First-principles data

rock-salt SnP, ε_[001] = +1.5%, uniaxial by PBEsol (remark: without LO-TO splitting) => top optical phonon 149 cm-1
ZrSi5C6 (space group P3m1) by GFN1-xTB (tight binding) (remark: without LO-TO splitting) => top optical phonon 831 cm-1
Sn2CO2, atomically thin sheet, under an in-plane biaxial strain of +1.5% by WC (remark: without LO-TO splitting) => top optical phonon 664 cm-1
delafossite InCuO2 (space group No. 166), (11-20)-plane biaxial strain: +0.8% by PBEsol+D3 (remark: without LO-TO splitting) => top optical phonon 644 cm-1; vs experimental value: unstrained InCuO2 (3-layer polytype, R-3m): highest zone-centre phonon 678 cm⁻¹ (powder, Raman)
ZnMgO2 (space group No. 31), ε_[001] = -0.8%, uniaxial by PBE (remark: without LO-TO splitting) => top optical phonon 601 cm-1
WTaAs2 (space group No. 25) by PBEsol (remark: without LO-TO splitting) => top optical phonon 272 cm-1
ZnCd2O3 (space group No. 44) by SevenNet-0+D3(BJ) (machine-learned potential) (remark: without LO-TO splitting) => top optical phonon 488 cm-1
NiZr2 (space group No. 140), at 2 gigapascals by PET-OMAD-S (machine-learned potential) (remark: without LO-TO splitting) => top optical phonon 237 cm-1
SnSiO4 (space group No. 12) by PBEsol (remark: without LO-TO splitting) => top optical phonon 1141 cm-1
Al2TeS (space group Fmmm) by PET-MAD-S 1.6 (machine-learned potential) (remark: without LO-TO splitting) => top optical phonon 464 cm-1
Ga2Al4SbAs5 (space group P3m1) by PET-OMat-S (machine-learned potential) (remark: without LO-TO splitting) => top optical phonon 359 cm-1
Al2PAs (space group R3m), +1.5% biaxial strain in the (0001) plane by PBEsol (remark: without LO-TO splitting) => top optical phonon 412 cm-1
Ni2NBr (space group No. 115) by PET-MAD-S 1.6 (machine-learned potential) (remark: doubtful: it relaxed to a cell whose proportions differ from the given one's by over 8%; without LO-TO splitting) => top optical phonon 657 cm-1
NiCoTiSi6 (space group No. 44) by SevenNet-l3i5 (machine-learned potential) (remark: without LO-TO splitting) => top optical phonon 448 cm-1
B2 MoW by PBE (remark: without LO-TO splitting) => top optical phonon 186 cm-1
ZrRuN2 (space group R-3m), +3% uniaxial strain along [11-20], other dimensions held by PBEsol (remark: without LO-TO splitting) => top optical phonon 592 cm-1
Al2InP3 (space group No. 25), (010)-plane biaxial strain: -3.6% by PBE (remark: without LO-TO splitting) => top optical phonon 452 cm-1
Al2TaNbO8 (space group Cm) by MACE-MPA-0+D3(BJ) (machine-learned potential) (remark: without LO-TO splitting) => top optical phonon 904 cm-1
MgKSb (space group No. 129) by LDA (remark: without LO-TO splitting) => top optical phonon 272 cm-1
Y2SSe2 (space group P-6m2), +1% biaxial strain in the (0001) plane by PBEsol (remark: without LO-TO splitting) => top optical phonon 361 cm-1
TiZr2HfO8 (space group No. 121), (110)-plane biaxial strain: -1% by PBEsol (remark: without LO-TO splitting) => top optical phonon 734 cm-1
AlGa5As6 (space group No. 21) by PET-OMat-S (machine-learned potential) (remark: without LO-TO splitting) => top optical phonon 345 cm-1
PdPtFe2 (space group No. 139) by EAM (force field) (remark: without LO-TO splitting) => top optical phonon 247 cm-1
diamond cubic Si by LDA (remark: without LO-TO splitting) => top optical phonon 520 cm-1; vs experimental value: highest zone-centre phonon 520.2 cm⁻¹ (diamond, single crystal, 298 K, Raman scattering)